Calculated properties

We ran r2SCAN+D3(BJ) on Zn2OS (I-42d) and found that its volume is 15.0 Å³/atom.
We ran LDA on Cd3Ga3Sb3SeS2 (Cm) and found that its volume is 26.6 Å³/atom.
When Pt3Au6ZnHg2 (Cmm2) (under biaxial strain of +2% in the (100) plane) is calculated with r²SCAN, the volume is 17.4 Å³/atom.
We ran r²SCAN on MgCd2Hg2Se5 (I-4m2) (-3.6% uniaxial strain along [110]) and found that its volume is 28.4 Å³/atom.
When MgCu2SiSeTe3 (Cm) is calculated with GGA-PBEsol, the volume is 25.8 Å³/atom.
When Cu3Au-type Pt3In is calculated with optPBE-vdW, the volume is 16.8 Å³/atom. As measured, it has a volume of 15.86 Å³/atom (diffraction).
When tungsten oxytetrachloride (I4) is calculated with LDA, the volume is 20.6 Å³/atom. When it is measured, the volume is 23.94 Å³/atom (diffraction).
We ran GGA-PBEsol on CaAuAgGe2 (I-4m2) and found that its volume is 19.9 Å³/atom.
We ran B3LYP on silver zinc tin sulfide (I-42m) and found that its volume is 24.5 Å³/atom.
We ran r²SCAN on In3GaN4 (I-42m) and found that its volume is 14.5 Å³/atom.
We ran HSE06+D3(BJ) on PtPdSe4 (C2/m) (under biaxial strain of +0.75% in the (100) plane) and found that its volume is 18.9 Å³/atom.
When Cs2Cu2Cl2IBr (Amm2) (uniaxially strained by +4.5% along [001]) is calculated with GGA-PBEsol, the volume is 30.9 Å³/atom.
When InTiGa2 (P4/mmm) is calculated with HSE, the volume is 17.4 Å³/atom.
When Ti4C2GeCd (P-6m2) is calculated with r²SCAN, the volume is 14.1 Å³/atom.
When Al2Cl2I3Br (P1) is calculated with vdW-DF3-opt1, the volume is 30.0 Å³/atom.
We ran r2SCAN+D3(BJ)-ATM on RhClI2 (C2/m) and found that its volume is 30.1 Å³/atom.
When PbCrF6 (R-3m) is calculated with r²SCAN, the volume is 12.8 Å³/atom.
We ran GGA-PBEsol on Mg2Pb2SnS5 (R3m) (-1.2% uniaxial strain along [0001]) and found that its volume is 22.0 Å³/atom.
When SrCaF4 (I41/amd) is calculated with HISS, the volume is 14.8 Å³/atom.
When CaIrZn (Imma) is calculated with GGA-PBEsol, the volume is 17.5 Å³/atom.
When Hf4RhAg (P4/mmm) is calculated with HSE, the volume is 19.8 Å³/atom.
We ran SCAN+rVV10 on In2Sb2SeSTe4 (Cm) and found that its volume is 29.9 Å³/atom.
When In3Al2NAs4 (Imm2) is calculated with r²SCAN, the volume is 22.8 Å³/atom.
We ran r²SCAN on Be3Zn3S5Se (P3m1) (-1% biaxial strain in the (0001) plane) and found that its volume is 17.2 Å³/atom.